DFT results

Compound, Space group, Case, observed, Method, Volume [Å³/atom]
In3AlP2As2, C2, -, -, r²SCAN+SOC, 26
SrZrP2O8, "P-3, #147", -, -, BLYP, 15
HfGeN2O, "I4mm, #107", -, -, LDA, 15
vanadium ditelluride (VTe2), "P-3m1, #164", -, VTe2 (C2/m): volume 24.47 Å³/atom (diffraction), rVV10, 27
TiNbSiC, P63mc, -, -, SG4, 13
In5As3S2O, Pmm2, -, -, SevenNet-l3i5 (machine-learned potential), 30
zinc-blende GaP, F-43m, -, volume 20.24 Å³/atom (diffraction), PBEsol+D3, 20
Nb4Ru, "I4/m, #87", -, -, optPBE-vdW, 17
Hf2TaNb5S12, "P1, #1", -, -, PBEsol, 20
Ag4Sn2S2Te3Se, "P1, #1", -, -, PBEsol, 28
Ca2ZrSnN4, "P2/m, #10", -, -, MACE-MPA-0 (machine-learned potential), 13
Ge3Sn6C, "R3m, #160", at 1.5 GPa, -, r2SCAN, 27
Rb2SeCl4I2, "I4/mmm, #139", -, -, PET-MAD-S 1.6 (machine-learned potential), 33
Ba2Mg3Ag, "R-3m, #166", -, -, PBEsol, 30
cubic antiperovskite Sr3GeO, "Pm-3m, #221", -, Sr3GeO (Pnma): volume 25.73 Å³/atom (diffraction), MACE-MPA-0+D3(BJ) (machine-learned potential), 25
hafnium nitride (HfN), "P6_3/mmc, #194", -, HfN (Fm-3m): volume 11.53 Å³/atom (diffraction), rVV10, 12